DFT results

compound & space group & case & method & remark & result & experimental value \\
\hline
Zr4Fe2Pt2SbAs3 & C2, #5 & -4.5% (100) biaxial strain & B3PW91 & - & calculated electronic band gap 2.00 eV & - \\
CaMoO4 & P4/nbm, #125 & - & HSE06+BSE & - & exciton binding energy (lowest direct state) 1.530 eV; lowest bright exciton energy 3.502 eV; R at 589 nm 12.69 %; refractive index at 589 nm 2.107 & CaMoO4 (powellite, I41/a): refractive index = 1.97 (at 589 nm, single listed index) \\
C2H6N10O2 & P-1, #2 & at p = 4.5 GPa & HSE06+D3 & - & calculated E_g (direct) 4.427 eV & - \\
Sc2SbS & R-3m, #166 & - & GAM & - & V/N 21.5 Å^3/atom & - \\
VMnIrRh & Pmmm, #47 & - & N12 & doubtful & net magnetic moment μ 0.38 μB/atom & - \\
C10H12N2 & P2_1/c, #14 & at p = 2 GPa & evGW@r2SCAN & - & calculated E_g (direct) 6.640 eV & - \\
MgCuGaTe3 & Cm, #8 & - & HSE06 & - & ⟨d⟩ from the Ga site to its 4 NNs 2.656 Å & - \\
Fe3Ir4 & I4/mmm, #139 & - & MACE-MPA-0 (machine-learned potential) & - & lowest zone-center optical phonon frequency (negative if imaginary) 57.34 cm^-1 & - \\
AuAgS4 & P2/c & +2% biaxial strain in the (001) plane & PET-OMat-S (machine-learned potential) & - & energy difference ΔE with respect to the unstrained lattice 2.742 meV per atom; ⟨σ_∥⟩ (tension positive) 0.976 GPa & - \\
Y4Ni4Ga & C2/m & - & r2SCAN & - & V/N 19.2 Å^3/atom & - \\
La4PSe3 & I4/mmm, #139 & +1.5% (001) biaxial strain & r2SCAN & - & a-axis length 6.185 Å; unit cell dimension c 12.15 Å; crystal density 5.884 g cm⁻³; mean nearest-neighbour (NN) spacing 3.003 Å; shortest Se–neighbor distance in the first coordination shell 3.038 Å; maximum first-shell bond length around selenium 3.150 Å & - \\
NpAsS & P4/nmm, #129 & +0.5% (001) biaxial strain & HISS & doubtful: the k-mesh, or the interpolation on it, may be too coarse & net magnetic moment μ 1.25 μB/atom & - \\
In3Al2N4Sb & R3m, #160 & - & PET-MAD-S 1.6 (machine-learned potential) & - & V/N 16.4 Å^3/atom & - \\
Hg2SnSiAs4 & Aem2 & - & PET-OMAD-S (machine-learned potential) & - & isotropic aggregate V_S 1.806 km/s; Debye temperature from elastic wave velocities 203.1 K & - \\
HfNi2Si2 & I4/mmm, #139 & +1% [110] uniaxial strain & HSE06 & - & DOS within ~0.2 eV of E_F 0.318 states/eV per atom & - \\
Zn3Al4Ga & R-3m, #166 & sheared by +1.2% between the [1-100] and [11-20] axes & r2SCAN & - & DOS within ~0.2 eV of E_F 0.330 states/eV per atom; energy difference ΔE with respect to the unstrained lattice 0.111 meV per atom; shearing stress 0.226 GPa & - \\
Mg2ZrTiN4 & P2/m, #10 & - & r2SCAN & - & calculated E_g (direct) 0.914 eV & - \\
TaWCo3Cu & R3m & - & SOGGA11 & - & DOS within ~0.2 eV of E_F 1.469 states/eV per atom; spin polarization P close to the Fermi level 1.75 %; maximum spin magnetic moment on a single atom 0.118 μB & - \\
orthorhombic BaSi2 & Pnma, #62 & - & PET-OMat-S (machine-learned potential) & - & V/N 29.7 Å^3/atom & volume = 29.03 Å³/atom (diffraction) \\
Pt3RuNi4 & Pmm2 & - & PBEsol & - & bulk modulus 260 GPa & - \\
GaBiS2 & C2/c, #15 & - & BEEF-vdW & - & DOS within ~0.4 eV of E_F 0.109 states/eV per atom & - \\
Ruddlesden-Popper Sr2TiO4 & - & - & RPA@r2SCAN & doubtful: it includes the strain energy of another functional's geometry & ΔE_f -3.32 eV atom⁻¹ & formation enthalpy = -2287.4 kJ/mol (298 K) \\
Ta2CrSi2C5 & P3m1, #156 & - & PET-OMat-S (machine-learned potential) & - & VRH shear modulus G 68.65 GPa; Hill Young's modulus E_H 183.5 GPa; single-crystal elastic constant C11 313.3 GPa; single-crystal elastic constant C12 110.3 GPa; single-crystal elastic constant C13 119.4 GPa; single-crystal elastic constant C33 362.1 GPa & - \\
SrMg2P2O8 & P-3, #147 & - & HSE06 & - & conduction-band effective mass 0.50 m_e & - \\
MnCo2PdNi4 & Pmmm, #47 & - & LDA & doubtful & V/N 10.6 Å^3/atom & - \\
Hf2ZrSe4Te2 & Cm, #8 & - & MS-B86bl & - & DOS within ~0.2 eV of E_F 0.109 states/eV per atom & - \\
Sr2Ru2CP2 & C2/m, #12 & - & revTPSS & - & DOS within ~0.2 eV of E_F 0.495 states/eV per atom & - \\
Co3Ir4 & I4/mmm, #139 & - & MACE-MPA-0 (machine-learned potential) & - & bulk modulus 296 GPa & - \\
C10H34N4Li2O22P4 & P-1, #2 & - & r2SCAN+D3(BJ) & - & crystal density 1.825 g cm⁻³; mean nearest-neighbour (NN) spacing 1.139 Å; b-axis lattice constant 6.625 Å; unit cell dimension c 15.50 Å; ⟨d⟩ from the Li site to its 5 NNs 2.093 Å & - \\
H3PSe4 & Cm, #8 & - & r2SCANh & - & calculated E_g (direct) 2.911 eV & - \\
NaTaI6 & C2/m, #12 & - & r2SCAN+D3(BJ) & - & ΔE_f -1.00 eV atom⁻¹ & - \\
CdO & Fm-3m & on the lattice of CaO & r2SCAN & - & mean nearest-neighbour (NN) spacing 2.405 Å; ⟨d⟩ from the Cd site to its 6 NNs 2.405 Å & - \\